According to DFT (PBEsol), InGaBAs3 [Imm2, orthorhombic] has a bulk modulus of 77 GPa.
According to PET-OMAD-S (machine-learned potential), Cs3Br2Cl [P-3m1, trigonal] has a bulk modulus of 16 GPa.
At the DFT (PBEsol) level, Ga2PAs [R-3m, rhombohedral] shows a bulk modulus of 90 GPa.
At the DFT (PBEsol) level, indium(I) iodide [Cmcm, orthorhombic] (at 2 gigapascals) shows a bulk modulus of 32 GPa.
At the DFT (PBEsol) level, AuPd2InSn2 [P-3m1, trigonal] shows a bulk modulus of 83 GPa.
Experimentally, AlH3 (R-3c) has a bulk modulus of 40 GPa (synchrotron powder XRD under pressure). According to DFT (PBEsol), aluminum hydride [R-3c, rhombohedral] ((0001) biaxial strain, ε = -0.75%) has a bulk modulus of 40 GPa.
Measurements on CdSnO3 (phase not stated) find a bulk modulus of 185 GPa. According to DFT (PBEsol), ilmenite cadmium metastannate [R-3, rhombohedral] has a bulk modulus of 144 GPa.
At the DFT (PBEsol) level, Ca3NSb [Pm-3m] shows a bulk modulus of 62 GPa.
According to SevenNet-l3i5 (machine-learned potential), Hf2ZrTaN4 [I-4m2] has a bulk modulus of 279 GPa.
In the lab, unstrained GaSb (F-43m) shows a bulk modulus of 56.4 GPa. At the DFT (PBEsol) level, zinc-blende GaSb [F-43m] (+1.5% biaxial strain in the (110) plane) shows a bulk modulus of 47 GPa.
According to DFT (PBEsol), ZrTiN2 [P4/mmm, tetragonal] has a bulk modulus of 277 GPa.
In experiments on MoB2 (P6/mmm), the bulk modulus is 317 GPa (powder, synchrotron XRD in a diamond anvil cell to 32.1 GPa). At the DFT (PBEsol) level, AlB2-type molybdenum diboride shows a bulk modulus of 321 GPa.
Experiment gives AlSb (F-43m) a bulk modulus of 56 GPa. At the DFT (PBE) level, aluminum antimonide shows a bulk modulus of 49 GPa.
According to PET-OMAD-S (machine-learned potential), InAlP2 [P-4m2, tetragonal] has a bulk modulus of 73 GPa.
According to PET-MAD-S 1.6 (machine-learned potential), KTiS2 [P-3m1] has a bulk modulus of 61 GPa.
At the DFT (PBEsol) level, Zn2STe [R3m, rhombohedral] (-1% strain applied along the [0001] axis) shows a bulk modulus of 62 GPa.